Computed values

We ran DFT (LDA) on MgSc2C2 in P-6m2 (remark: doubtful: the gap is so narrow that the bands may be crossed or inverted) and found that its calculated lowest direct bandgap is 0.270 eV. When Al2TaNbO8 in Pnc2 is calculated with DFT-PBE (remark: doubtful), the electron effective mass m* is 1.05 m_e. We ran DFT-PBE on TaInSr2N4 in No. 12 and found that its electron effective mass m* is 0.32 m_e. When SnGeSi6O16 in C2 (-2% biaxial strain in the (010) plane) is calculated with DFT-PBEsol, the elastic strain energy is 1.978 meV atom⁻¹ and the average in-plane stress (tensile positive) is -0.846 GPa. We ran DFT (r2SCAN) on V2SSe2Te in P3m1 and found that its net spin moment is 0.32 Bohr magnetons per atom. We ran DFT-PBEsol on ZnCo in No. 187 (+1.5% equibiaxial strain in (0001)) and found that its lattice constant a is 2.596 Å, its unit-cell edge length c is 4.061 Å, its mass per unit volume is 8.708 g/cm^3, its average nearest-neighbour interatomic distance is 2.524 Å, its shortest Co nearest-neighbour distance is 2.524 Å and its first-shell Co bond distance (max.) is 2.596 Å. When a 2D sheet of SiGeS2Se2 is calculated with DFT-PBE, the average nearest-neighbour interatomic distance is 2.394 Å, the thickness between the outermost atoms is 3.008 Å, the lattice constant a is 3.491 Å, the b-axis lattice constant is 5.985 Å and the average distance from the Si site to its 6 nearest neighbors is 2.429 Å. In experiments on MoN (P63mc), the volume is 10.01 Å³/atom (diffraction). When molybdenum mononitride (MoN) in No. 194 is calculated with DFT-PBE, the cell volume per atom is 10.1 Å³/atom.